{"compound": "triclinic PbSnTe2 (lead tin telluride)", "space_group": "P-1", "system": "ordered C2/m structure", "method": "PET-OMat-S (machine-learned potential)", "remark": "doubtful: it includes the strain energy of another functional's geometry", "energy relative to the Amm2 order [meV/atom]": -1.653}
{"compound": "wurtzite CdS", "space_group": "P6_3mc", "system": "under +3% shear between [0001] and [11-20]", "method": "DFT-LDA", "calculated band gap [eV]": 1.2, "experiment": "unstrained CdS (wurtzite, P63mc): band gap 2.41 eV (300 K)"}
{"compound": "CoNi3Cu2", "space_group": "P3m1", "method": "EAM (force field)", "volume [Å³/atom]": 11}
{"compound": "tetragonal Sr2Ni4Si3 (strontium nickel silicide)", "space_group": "I-4m2", "method": "OFR2", "remark": "doubtful: it includes the strain energy of another functional's geometry", "formation energy [eV/atom]": -0.3}
{"compound": "cubic NbInF3 (niobium indium fluoride)", "space_group": "Pm-3m", "method": "PET-MAD-S 1.6 (machine-learned potential)", "formation energy [eV/atom]": -1.9}
{"compound": "orthorhombic Cr-Pt compound CrPt", "space_group": "Pmma", "method": "TM", "remark": "not the ground state; doubtful", "formation energy [eV/atom]": -0.2}
{"compound": "tetragonal ZnSn2Se3 (zinc tin selenide)", "space_group": "I4/mmm", "method": "GGA-PBEsol", "volume [Å³/atom]": 24}
{"compound": "tetragonal Nb-Mn-Cu compound Nb2MnCu9", "space_group": "P4/mmm", "system": "constrained to the Nb2MnPt9 lattice", "method": "PBEsol+DMFT", "largest lasting moment of a d shell in the paramagnet [μB]": 3.724, "largest instantaneous moment of a d shell [μB]": 3.794}
{"compound": "Ba3Mg3In2Ga", "space_group": "P-62m", "system": "+3% biaxial strain in the (11-20) plane, other dimensions held", "method": "AM05", "density of states within about 0.2 eV of the Fermi level [states/eV per atom]": 0.989}
{"compound": "orthorhombic NbZrW2C4 (niobium zirconium tungsten carbide)", "space_group": "Imma", "system": "Imma-type order, 46% pairs of dissimilar atoms", "method": "r2SCAN+rVV10+SOC", "density of states within about 0.4 eV of the Fermi level [states/eV per atom]": 0.339}
{"compound": "orthorhombic Cs2SiAsP", "space_group": "Ima2", "method": "r²SCAN", "formation energy [eV/atom]": -0.6}
{"compound": "monoclinic Co-Pt-Ni compound Co3PtNi2", "space_group": "P2/m", "method": "r²SCAN", "formation energy [eV/atom]": 0.0}
{"compound": "triclinic C10H6Se2", "space_group": "P-1", "system": "(001) plane strained biaxially by +1%", "method": "HSE06+D3", "lattice constant a [Å]": 5.802, "lattice constant b [Å]": 8.015, "lattice constant c [Å]": 9.975, "density [g/cm³]": 2.106, "mean distance to the nearest neighbour [Å]": 1.238, "shortest distance from C to its first shell of neighbours [Å]": 1.079}
{"compound": "hexagonal W3GaC2 (tungsten gallium carbide)", "space_group": "P6_3/mmc", "method": "PET-OMAD-S (machine-learned potential)", "formation energy [eV/atom]": 0.1}
{"compound": "monoclinic HfZr3Mo2Si4 (hafnium zirconium molybdenum silicide)", "space_group": "Cm", "method": "GGA-PBEsol", "formation energy [eV/atom]": -0.9}
{"compound": "C5H3ClN2O2", "space_group": "P1", "system": "at 4 GPa", "method": "r2SCAN+D3(BJ)", "calculated band gap [eV]": 2.4}
{"compound": "3R β-CuCNS", "system": "+1.6% [11-20] uniaxial strain, lateral dimensions fixed", "method": "HSE", "calculated smallest direct gap [eV]": 3.644, "hole mass (harmonic mean over directions) [m_e]": 0.699, "energy relative to the unstrained cell [meV/atom]": 0.680, "uniaxial stress, positive in tension [GPa]": 0.460, "experiment": "CuCNS (rhombohedral beta-CuCNS, R3m): smallest direct gap 3.84 eV (film, UV-vis absorption)"}
{"compound": "monoclinic KH2PO3S", "space_group": "Cm", "system": "(001) plane strained biaxially by +3%", "method": "GGA-PBEsol", "calculated band gap [eV]": 4.4}
{"compound": "Ni2In-type Mn2Sn", "system": "ferromagnetic", "method": "r²SCAN", "volume [Å³/atom]": 17, "experiment": "Mn2Sn (P63/mmc): volume 15.23 Å³/atom (diffraction)"}
{"compound": "orthorhombic Ta-Mo compound TaMo3", "space_group": "Immm", "system": "-1% axial strain in the [001] direction", "method": "r²SCAN", "volume [Å³/atom]": 16}
{"compound": "monoclinic Zr4FeNiAs2 (zirconium iron nickel arsenide)", "space_group": "Pm", "method": "N12", "density of states within about 0.2 eV of the Fermi level [states/eV per atom]": 0.847}
{"compound": "monoclinic Zr-Nb compound ZrNb4", "space_group": "C2/m", "method": "GGA-PBEsol", "remark": "without LO-TO splitting", "highest zone-center phonon frequency [cm-1]": 171}
{"compound": "tetragonal Mn2CoGe (manganese cobalt germanide)", "space_group": "P4/mmm", "system": "(001) plane strained biaxially by +1.5%", "method": "GGA-PBEsol", "remark": "doubtful", "magnetocrystalline anisotropy (positive for an easy axis) [meV/atom]": 0.108, "magnetocrystalline anisotropy per volume (positive for an easy axis) [MJ/m³]": 1.471}
{"compound": "hexagonal Cr-Pt-Al compound CrPtAl", "space_group": "P6_3/mmc", "method": "GGA-PBEsol", "remark": "not the ground state", "density of states within about 0.2 eV of the Fermi level [states/eV per atom]": 0.674, "spin polarisation near the Fermi level [%]": 12.40, "shear modulus (Hill average) [GPa]": 52.75, "Young's modulus (Hill average) [GPa]": 140.7, "elastic constant C11 [GPa]": 306.3, "elastic constant C12 [GPa]": 161.1}